When CuC3Te (space group P-3m1, #164) is calculated with r2SCAN+rVV10, the V/N is 16.3 A^3/atom.

We ran r²SCAN on CuMnGaS3 (space group Cm) and found that its V/N is 19.5 A^3/atom.

We ran PBE on Sr2MgRuO6 (space group I4/m, #87) and found that its V/N is 12.4 A^3/atom.

When MnNb2S4 (space group Pnnm, #58) is calculated with r2SCAN+rVV10, the V/N is 17.5 A^3/atom.

In experiments on BaMgF4 (Cmc21), the volume is 14.44 Å³/atom (100 K, diffraction). We ran r2SCAN+rVV10 on barium magnesium fluoride (BaMgF4) (space group Cmc2_1, #36) and found that its V/N is 14.2 A^3/atom.

We ran r2SCAN+rVV10 on KB3O5 (space group P21/c) and found that its V/N is 10.8 A^3/atom.

When CdSiTe3 (space group C2/m, #12) is calculated with vdW-DF3-opt2, the V/N is 33.1 A^3/atom.

When Na3Hg (space group Fm-3m, #225) is calculated with r²SCAN, the V/N is 27.7 A^3/atom.

We ran r²SCAN on yttrium diselenide (YSe2) (space group P2_1/c, #14) and found that its V/N is 23.3 A^3/atom.

We ran r2SCAN+U on Ba2TiReO6 (space group Pmma, #51) and found that its V/N is 13.0 A^3/atom.

When PrOs4B4 (space group P4_2/n, #86) is calculated with PBE, the V/N is 13.0 A^3/atom.

When CsRuO3 (space group Pbcm, #57) is calculated with r²SCAN, the V/N is 19.7 A^3/atom.

We ran HSE06 on La4O4Br3Cl (space group Amm2, #38) and found that its V/N is 21.4 A^3/atom.

We ran r2SCAN+rVV10 on K2BaSnTe4 (space group I-42m) and found that its V/N is 36.8 A^3/atom.

In the lab, Co (Fm-3m) shows a volume of 11.17 Å³/atom (diffraction). When cobalt (Co) (space group P6_3/mmc, #194) is calculated with PBE, the V/N is 10.9 A^3/atom.

When MoNBr (space group C2/m) is calculated with r²SCAN, the V/N is 17.5 A^3/atom.